DFT results

MACE-MPA-0 (machine-learned potential) run on Ru7Ga3 in C2/m finished: wavenumber of the lowest-lying optical phonon at the Brillouin zone centre (negative if imaginary) = -83.28 cm⁻¹
r2SCAN+D3(BJ) run on K2UO4 (potassium monouranate) in #139 (remark: without LO-TO splitting) finished: maximum zone-center phonon frequency (no LO-TO splitting) = 694 cm⁻¹
HSE06 run on Ca3Y3As2PS3 in #8 finished: theoretical lowest direct bandgap = 1.840 eV, direction-averaged hole mass mh (harmonic mean) = 0.406 m_0
HSE06 run on Pb2Mg6Se7S in #8 finished: mean first-shell distance ⟨R⟩ for the Mg site = 2.782 Å
HSE06 run on calcium silver sulfide CaAg2S2 in #164, at 5 gigapascals finished: onset energy of strong light absorption (abs. coeff. 10/μm) = 3.874 eV, power reflection coefficient at 589 nm = 20.61 %, refractive index at a wavelength of 589 nm = 2.660, extinction coefficient at 589 nm = 0.077, refractive index at a wavelength of 193 nm = 2.509, extinction coefficient at 193 nm = 1.565
LDA run on rock-salt lanthanum mononitride in #225, at 3 gigapascals finished: V/N = 17.4 Å3/atom [observed: LaN (Fm-3m) at ambient pressure: volume 18.62 Å³/atom (diffraction)]
rev-vdW-DF2 run on VSeS in #166 finished: V/N = 18.3 Å3/atom
r2SCAN run on Be2SnSiP4 in I-4 finished: direction-averaged hole mass mh (harmonic mean) = 0.272 m_0
PBEsol run on ordered Sn0.25Si0.75O2 in #5, biaxial ε∥ = +4.5%, (001) plane finished: mean clamped-ion dielectric constant = 2.402, static refractive index n(0) averaged over directions = 1.550
r2SCAN+SOC run on Zn-Al compound Zn5Al2 in #139, at 2.5 gigapascals finished: V/N = 15.0 Å3/atom
MACE-MPA-0 (machine-learned potential) run on Pd5Ni2Si2Ge2 in P3m1 finished: formation energy = -0.38 eV/atom
r2SCAN run on TaFePd4 in Cmmm (remark: doubtful: it includes the strain energy of another functional's geometry) finished: formation energy = -0.29 eV/atom
vdW-DF-cx run on Nb-W-Fe compound Nb3WFe2 in #123, AFM stacking of FM (110) layers finished: electronic density of states near the Fermi level (within about 0.4 eV) = 0.998 states/eV per atom, largest on-site spin moment = 1.022 μ_B
r2SCAN run on HfNb3CN2 in #44 finished: formation energy = -1.16 eV/atom
LDA run on tantalum copper carbide Ta2Cu2C in #166 finished: electronic density of states near the Fermi level (within about 0.2 eV) = 0.354 states/eV per atom
HSE06 run on Cu2MnSbS4 in #42, magnetic moments in a 120° spiral finished: magnetic moment = 0.00 μB/atom
LDA run on B2SbAs in #115 finished: average electron effective mass = 0.32 m_0
LDA run on ordered Hg0.6Zn0.4Te in #160 (remark: doubtful: it includes the strain energy of another functional's geometry) finished: formation energy = -0.11 eV/atom
PBEsol run on strontium calcium selenide Sr2CaSe3 in #63, +1.12% shear, axes [001] and [010] (remark: doubtful) finished: average electron effective mass = 0.50 m_0
HSE06 run on strontium zinc bismuth hydride SrZnBiH in #156 finished: theoretical energy band gap = 1.24 eV
r2SCANh run on Cs4CdZnGe2 in C2/m, +1.5% biaxial strain in the (001) plane finished: theoretical energy band gap = 0.95 eV
r2SCAN run on strontium hafnium nickel oxide Sr2HfNiO6 in #123 finished: formation energy = -2.74 eV/atom
MACE-MPA-0 (machine-learned potential) run on CuGaOSe in #156, at 7.5 gigapascals finished: V/N = 15.7 Å3/atom
HISS+SOC run on hafnium tin sulfide HfSnS4 in #164 (remark: doubtful) finished: direction-averaged hole mass mh (harmonic mean) = 2.804 m_0